First-principles data

Within LAK, Mg₃Al₂Si₃O₁₂ garnet is found to have an average volume per atom of 9.4 Å^3/atom. Measurements on it find a volume of 9.40 Å³/atom (diffraction).

tetragonal rutile stannic oxide was studied in optB88-vdW, where its v_L equals 6.63 km/s, its transverse speed of sound equals 3.56 km/s and its Θ_D equals 497 K. In experiments on it, the longitudinal speed of sound is 7.05 km/s, the transverse speed of sound is 3.75 km/s (rutile, polycrystal) and the Debye temperature is 555 K (single crystal, from elastic constants, from ultrasonic elastic constants).

Within BEEF-vdW, Ba2ZnV2O8 [P21/c] is found to have a theoretical smallest direct band-gap energy E_g,dir of 3.43 eV.

diamond-cubic Ge [Fd-3m] was studied in HSEsol, where its compression modulus equals 78 GPa. As measured, Ge (Fd-3m) has a bulk modulus of 77 GPa (diamond cubic).

Within HSE06, scheelite-type calcium tungsten oxide (structure from r2SCAN relaxation) (remark: on the structure from r²SCAN) is found to have an ε_∞ of 3.45. In the lab, it shows an electronic permittivity of 3.65 (scheelite, in the basal plane).

Within evGW0, cotunnite (lead(II) chloride) (r2SCAN+rVV10 optimized structure) is found to have a theoretical bandgap of 5.82 eV. Measurements on it find a band gap of 4.86 eV (orthorhombic, 5 K, from n=1 and n=2 excitons, assumed hydrogenic, exciton series).

Ta₂AlC MAX phase was studied in revPBE, where its ΔH_f equals -0.52 eV atom⁻¹.

alpha-copper(I) azide was studied in optB86b-vdW, where its average volume per atom equals 12.2 Å^3/atom.